Task: estimate the r2SCAN with its own U and V result for yttrium iron garnet (Y3Fe5O12) (r2SCAN+U relaxed structure).
Answer: m_spin(Fe) 4.04 μ_B
In experiments on it, the ordered moment is 3.75 μB (garnet, for Fe, octahedral (a) site, polarized neutron diffraction).

Task: estimate the LDA result for cubic Fe2CoGa (F-43m).
Answer: m_spin(Fe) 2.44 μ_B and m_spin(Co) 0.99 μ_B

Task: estimate the r2SCAN+rVV10 result for FeAl2O4 (Fd-3m).
Answer: m_spin(Fe) 3.23 μ_B

Q: What does BEEF-vdW give for antiperovskite Fe4N?
A: The m_spin(Fe) is 3.01 μ_B.
When Fe4N (Pm-3m) is measured, the ordered moment is 2.01 μB (γ', for Fe, Fe(II) face-centre site, neutron or hyperfine field).

Q: What does r2SCAN+rVV10 give for Bi3FeMo2O12 (C2/c)?
A: The m_spin(Fe) is 3.74 μ_B.

Q: What does GGA-PBEsol give for kagome Fe3Sn2?
A: The m_spin(Fe) is 2.07 μ_B.
Measurements on it find an ordered moment of 2.1 μB (single crystal, for Fe, 5 K, saturation magnetization per Fe).

Q: What does MS2 give for ferberite (FeWO4) (P2/c)?
A: The m_spin(Fe) is 0.00 μ_B.
As measured, it has an ordered moment of 4.75 μB (for Fe, at 30 K, by neutron diffraction, on a powder).

Q: What does vdW-DF-cx give for tetragonal FeTe (P4/nmm)?
A: The m_spin(Fe) is 2.09 μ_B.
In experiments on it, the ordered moment is 2 μB (for Fe).

Q: What does PBE+D3 give for Ca3Fe2Si3O12 (Ia-3d)?
A: The m_spin(Fe) is 3.83 μ_B.

Q: What does rVV10 give for hexagonal Fe2P (P-62m)?
A: The m_spin(Fe) is 2.14 μ_B.
In the lab, it shows an ordered moment of 0.92 μB (single crystal, for Fe, 77 K, polarized neutron diffraction at liquid-nitrogen temperature).

Q: What does BLYP give for rhombohedral LuFe2O4 (R-3m)?
A: The m_spin(Fe) is 3.36 μ_B.

Task: estimate the AM05 result for XA-type Fe2CoSi.
Answer: m_spin(Fe) 2.58 μ_B and m_spin(Co) 1.02 μ_B

Task: estimate the r²SCAN result for FeOCl (Pmmn).
Answer: m_spin(Fe) 3.75 μ_B

Task: estimate the optB86b-vdW result for L12 FePd3.
Answer: m_spin(Fe) 3.31 μ_B and m_spin(Pd) 0.35 μ_B
In experiments on FePd3 (Pm-3m), the ordered moment is 3 μB (for Fe, a preliminary value, reduced to 0 K, by neutron diffraction, on an ordered as-cast sample) and the ordered moment is 0.51 μB (powder, for Pd, 300 K, neutron diffraction with magnetization).

Q: What does RPBE give for D03-ordered Fe3Al?
A: The m_spin(Fe) is 2.45 μ_B.
Experimentally, it has an ordered moment of 2.16 μB (DO3, for Fe, 298 K, Fe_II site (8 Fe neighbours), spin moment, neutron diffraction).

Task: estimate the AM05 result for monoclinic FeTe2O5Br (P21/c).
Answer: m_spin(Fe) 3.59 μ_B
Experiment gives it an ordered moment of 4.02 μB (single crystal, for Fe, amplitude of incommensurate modulated moment, combined 1.8 K and 5 K data, neutron diffraction).

Task: estimate the GGA-PBE result for hexagonal Fe2(SeO3)3 (P63/m).
Answer: m_spin(Fe) 3.65 μ_B

Q: What does rev-vdW-DF2 give for monoclinic K2FeGe3Se8 (P21)?
A: The m_spin(Fe) is 3.08 μ_B.

Q: What does AM05 give for inverse spinel Fe2TiO4 (Imma)?
A: The m_spin(Fe) is 3.06 μ_B.
Experiment gives Fe2TiO4 (phase not stated) an ordered moment of 4.2 μB (for Fe, 4.2 K).

Q: What does GGA-PBEsol give for hexagonal FeGe (P6/mmm)?
A: The m_spin(Fe) is 1.40 μ_B.
In the lab, it shows an ordered moment of 1.67 μB (hexagonal, for Fe, 4.2 K).

Task: estimate the PBEsol with its own U and V result for rock-salt FeO (r2SCAN+U relaxed structure).
Answer: m_spin(Fe) 3.36 μ_B
In the lab, it shows an ordered moment of 4.03 μB (for Fe, for the composition Fe₀.₉₉O, at 8 K, by neutron diffraction, on a powder).

Q: What does vdW-DF2 give for L12 Fe3Pt?
A: The m_spin(Fe) is 2.78 μ_B and the m_spin(Pt) is 0.41 μ_B.
Measurements on it find an ordered moment of 2.7 μB (ordered fcc, for Fe) and an ordered moment of 0.5 μB (Cu3Au type, for Pt, 4.2 K, atomically ordered).

Task: estimate the optB88-vdW result for beta-FeSO4.
Answer: m_spin(Fe) 3.31 μ_B
When FeSO4 (CrVO4 type, Cmcm) is measured, the ordered moment is 4.1 μB (for Fe).

Task: estimate the B3LYP result for LaFe4Sb12 (Im-3).
Answer: m_spin(Fe) 2.08 μ_B